Computed values

HSE06+D3 predicts that SbAsSe3 (Pnma, orthorhombic) has a computed smallest direct band-gap energy E_g,dir of 0.97 eV, a computed E_g (with SOC) of 0.89 eV, a mass per unit volume of 5.95 g/cc and a ΔE vs. competing phases of 19 meV/atom.

DFT (r2SCAN) gives Tb2Tl (Pmmn, orthorhombic) an average volume per atom of 28.2 Å3/atom. Experimentally, Tb2Tl (P63/mmc) has a volume of 27.81 Å³/atom (diffraction).

DFT (r2SCAN) predicts that Cu2SiS3 (Cmc21) (remark: no self-trapped carrier was found) has a hole self-trapping energy of 0.00 eV.

the study of adsorption in HSE06 (starting from r2SCAN's structures) predicts that the (130) surface of BaTbAgTe3 (Cmcm, orthorhombic) has an E_ads of CO (HSE06) of -0.47 eV.

DFT (r2SCAN) predicts that the (001) surface of RuAsTe (P21/c, monoclinic) has an E_surf of 1.12 J m-2.

DFT (r2SCAN) gives NaY(PO4)F (C2/m, monoclinic) a magnetic moment per atom of 0.00 μB/atom.

DFT (r2SCAN) gives Pd5Cu2Sb (I4/mmm, tetragonal) a mass per unit volume of 11.05 g/cc, a ΔE vs. competing phases of 6 meV/atom, a cohesive energy of 4.12 eV atom⁻¹ and a density of states at the Fermi energy of 0.52 per eV per atom.

r2SCAN+U gives Sr2MnSn2O8 (C2/m, monoclinic) a computed smallest direct band-gap energy E_g,dir of 3.00 eV and a computed E_g (with SOC) of 2.91 eV.

DFT (r2SCAN) gives Sc7Pt2S2 (Imm2, orthorhombic) a lowest formation energy of an A_B + B_A antisite defect pair of 3.29 eV.

r2SCAN+rVV10 predicts that Cd5Ga2Se8 (I-4m2, tetragonal) has a mass per unit volume of 5.48 g/cc, a ΔE vs. competing phases of 24 meV/atom and a cohesive energy of 2.98 eV atom⁻¹.

a search for hops corrected in HSE06 (with a learned potential, which alone relaxed some or all structures) predicts that Ca2MnTaO6 (P-1, triclinic) has a HSE06 hydrogen interstitial migration energy for three-dimensional diffusion of 0.663 eV.

DFT (r2SCAN) predicts that the (101) surface of TiWSi (Pnma, orthorhombic) has a workfunction of 4.08 eV.

r2SCAN+rVV10 gives Li3CuO3 (P42/mnm, tetragonal) a mass per unit volume of 3.33 g/cc, a ΔE vs. competing phases of -33 meV/atom and a cohesive energy of 4.15 eV atom⁻¹. As measured, Li3CuO3 (P42/mnm) has a density of 3.17 g/cm³ (Li3AuO3 type, powder).

DFT (r2SCAN) gives PrYO3 (Pnma, orthorhombic) (remark: 4f levels left out) a computed energy gap of 5.37 eV.

r2SCAN+U+rVV10 gives K3Ni2O4 (Cmcm) a modulus of elasticity in shear of 21 GPa and an E-modulus of 56 GPa.

DFT (r2SCAN) predicts that Mn3N4 (Pnma, orthorhombic) has a modulus of elasticity in shear of 100 GPa and an E-modulus of 256 GPa.

DFT (r2SCAN) gives the (010) surface of YPdAg (Cmcm, orthorhombic) a workfunction of 3.93 eV.

DFT (r2SCAN) gives Se_i in HfTi3N4 (Pm-3m, cubic) (remark: with one N atom pushed out of its site) a ΔV on adding one Se atom of 24.8 Å³.

DFT (r2SCAN) gives the (105) surface of PrNi2Si2 (I4/mmm) (no spin) a workfunction of 3.63 eV.

DFT (r2SCAN) gives the (110) surface of Ti2Al (I4/mcm) an E_surf of 1.69 J m-2.

the study of adsorption in BEEF-vdW (on RPBE's structures) predicts that the (10-10) surface of Hf6NiSb2 (P-62m, hexagonal) (slab: large) has a BEEF-vdW error estimate for E_ads(O) of 0.33 eV.

hybrid DFT (HSE06) predicts that La2O2Se (P-3m1, trigonal) has a computed energy gap of 3.40 eV.

r2SCAN+rVV10 gives CrBrCl2 (C2/m, monoclinic) a sliding barrier ΔE_slide of 1.61 meV Å⁻² and an energy barrier for interlayer sliding at the more resistant gap if two exist of 1.61 meV Å⁻².

r2SCAN+rVV10, against HSE06's band edges gives H_i in CsBa2As5 (Cmc21, orthorhombic) a distance of the deepest charge transition level from the closer band edge of 0.31 eV, a donor ionization energy ΔE_D from the conduction band edge of 0.72 eV, a defect acceptor level above the valence band edge of 0.31 eV and a formation energy of H_i⁺ at the VBM of 1.04 eV.